First-principles data

When Hf2Zr4CO2 (#12) is calculated with PBEsol, the electronic DOS in a window of about ±0.4 eV centered on the Fermi energy is 0.795 states/eV per atom, the modulus of rigidity (Hill average) is 73.66 GPa, the Hill-averaged Young's modulus is 193.7 GPa, the maximum zone-centre phonon frequency ω_max of the modelled cell is 571.7 1/cm, the enthalpy of mixing ΔH_mix from the P-31m end members Zr6CO2 and Hf6CO2 is -1.620 meV atom⁻¹ and the isotropic Poisson ratio (VRH) is 0.315.
When Ba2Cu2CoO2S2 (#139) is calculated with PBEsol, the electronic DOS in a window of about ±0.4 eV centered on the Fermi energy is 0.423 states/eV per atom and the largest single-site spin moment (m_max) is 1.809 μ_B. As measured, Ba2Cu2CoO2S2 (I4/mmm) has an ordered moment of 4.5 μB (for Co, 5 K, powder neutron diffraction).
When W (Im-3m) is calculated with r²SCAN+D3(BJ)-ATM+SOC, the electronic DOS in a window of about ±0.4 eV centered on the Fermi energy is 0.384 states/eV per atom.
When Ru2AgNi3 (#6) is calculated with HSEsol, the electronic DOS in a window of about ±0.4 eV centered on the Fermi energy is 0.364 states/eV per atom, the spin polarization P close to the Fermi level is -33.74 % and the largest single-site spin moment (m_max) is 1.948 μ_B.
When Mg6Ir2Ag (P-3m1) is calculated with OFR2, the electronic DOS in a window of about ±0.4 eV centered on the Fermi energy is 0.391 states/eV per atom.
When Ge9Si2C (#156) is calculated with N12, the electronic DOS in a window of about ±0.4 eV centered on the Fermi energy is 0.096 states/eV per atom.
When the neutral copper vacancy (12-fold site) in MgCu5 (#191) (36-site supercell) is calculated with LDA, the electronic DOS in a window of about ±0.4 eV centered on the Fermi energy is 0.324 states/eV per atom.
We ran LDA on a neutral Au vacancy in NiAuIn4 (P4/mmm) (24-atom cell) and found that its electronic DOS in a window of about ±0.4 eV centered on the Fermi energy is 0.444 states/eV per atom.
We ran PBEsol on a neutral silver-on-sulfur antisite in AgS2 (#205) (24-site supercell) and found that its electronic DOS in a window of about ±0.4 eV centered on the Fermi energy is 0.442 states/eV per atom.
We ran r²SCAN on MoRu3Ge4 (#146) and found that its electronic DOS in a window of about ±0.4 eV centered on the Fermi energy is 0.602 states/eV per atom and its enthalpy of mixing ΔH_mix from the P213 end members RuGe and MoGe is 29.00 meV atom⁻¹.
When VCr2AlB4 (#47) is calculated with HSE06, the electronic DOS in a window of about ±0.4 eV centered on the Fermi energy is 0.254 states/eV per atom.
We ran v2-sregTM on the neutral hafnium vacancy in Hf4NiSi (#124) (24-site supercell) and found that its electronic DOS in a window of about ±0.4 eV centered on the Fermi energy is 0.939 states/eV per atom.
We ran BEEF-vdW on Ge6SiC (#1) and found that its electronic DOS in a window of about ±0.4 eV centered on the Fermi energy is 0.106 states/eV per atom.
When phosphorus substituting for carbon in ScMnFe2C (#123) (1-in-8 replacement) is calculated with PBEsol, the electronic DOS in a window of about ±0.4 eV centered on the Fermi energy is 0.956 states/eV per atom, the total spin moment per cell is 0.000 μ_B and the largest single-site spin moment (m_max) is 1.548 μ_B.
When Fe substituting for Ru in SrRu2GeAs (I4mm) (1 in 10) is calculated with HISS, the electronic DOS in a window of about ±0.4 eV centered on the Fermi energy is 0.316 states/eV per atom.
We ran r²SCAN+SOC on O substituting for P (site 1 of 2) in MgPtP (Pmc21) (1 in 8) and found that its electronic DOS in a window of about ±0.4 eV centered on the Fermi energy is 0.268 states/eV per atom.
When Ag4Al3 (#146) is calculated with HSE06, the electronic DOS in a window of about ±0.4 eV centered on the Fermi energy is 0.271 states/eV per atom.
When Mg substituting for Ni (site 1 of 2) in SrNi4O8 (R-3m) (25% Mg) is calculated with LDA, the electronic DOS in a window of about ±0.4 eV centered on the Fermi energy is 0.115 states/eV per atom, the total spin moment per cell is 0.000 μ_B and the largest single-site spin moment (m_max) is 0.000 μ_B.
We ran BEEF-vdW on Ti2CrCo (#225) and found that its electronic DOS in a window of about ±0.4 eV centered on the Fermi energy is 1.064 states/eV per atom, its spin polarization P close to the Fermi level is -28.77 % and its largest single-site spin moment (m_max) is 0.558 μ_B.
When V3Mo3B4 (#5) is calculated with LDA, the electronic DOS in a window of about ±0.4 eV centered on the Fermi energy is 0.462 states/eV per atom.
When Sr4Mg3 (#65) is calculated with r²SCAN-L, the electronic DOS in a window of about ±0.4 eV centered on the Fermi energy is 1.083 states/eV per atom.
We ran GFN1-xTB (tight binding) on arsenic substituting for silicon (next to 2 C) in Si4C (#141) (1-in-40 replacement) and found that its electronic DOS in a window of about ±0.4 eV centered on the Fermi energy is 0.154 states/eV per atom.
We ran rev-vdW-DF2 on ruthenium substituting for zirconium in cubic zirconium nitride (3.7% Ru doping) and found that its electronic DOS in a window of about ±0.4 eV centered on the Fermi energy is 0.351 states/eV per atom.
We ran HSE06 on Ta3Nb5Co8 (Cm) and found that its electronic DOS in a window of about ±0.4 eV centered on the Fermi energy is 0.390 states/eV per atom.
We ran LDA on the neutral carbon vacancy (site 4 of 4) in HfTa5C6 (#123) (48-site supercell) and found that its electronic DOS in a window of about ±0.4 eV centered on the Fermi energy is 0.313 states/eV per atom.
When vanadium substituting for molybdenum (site 4 of 5) in Ta2WMo5N8 (#156) (20% V doping) is calculated with PBEsol, the electronic DOS in a window of about ±0.4 eV centered on the Fermi energy is 0.339 states/eV per atom.
When aluminum substituting for boron in Ta5B2Ge (#140) (25% Al doping) is calculated with optB88-vdW, the electronic DOS in a window of about ±0.4 eV centered on the Fermi energy is 0.408 states/eV per atom.
When germanium substituting for gallium (site 1 of 3) in FeGa (#166) (1-in-13 replacement) is calculated with PBEsol, the electronic DOS in a window of about ±0.4 eV centered on the Fermi energy is 0.765 states/eV per atom, the spin polarization P close to the Fermi level is -32.93 %, the total spin moment per cell is 22.52 μ_B and the largest single-site spin moment (m_max) is 2.044 μ_B.
When iridium substituting for ruthenium in tetragonal perovskite SRO (#140) (1-in-8 replacement) is calculated with PBEsol, the electronic DOS in a window of about ±0.4 eV centered on the Fermi energy is 0.582 states/eV per atom, the spin polarization P close to the Fermi level is -15.26 %, the total spin moment per cell is 11.33 μ_B and the largest single-site spin moment (m_max) is 0.944 μ_B.
When Pd6AuIn8 (#148) is calculated with rev-vdW-DF2, the electronic DOS in a window of about ±0.4 eV centered on the Fermi energy is 0.357 states/eV per atom.
When HfZr2Ga2 (#127) is calculated with r²SCAN-L, the electronic DOS in a window of about ±0.4 eV centered on the Fermi energy is 1.016 states/eV per atom.
When yttrium substituting for barium (18-fold site) in Ba3Ir4Ge16 (#69) (1-in-6 replacement) is calculated with PBEsol, the electronic DOS in a window of about ±0.4 eV centered on the Fermi energy is 0.441 states/eV per atom.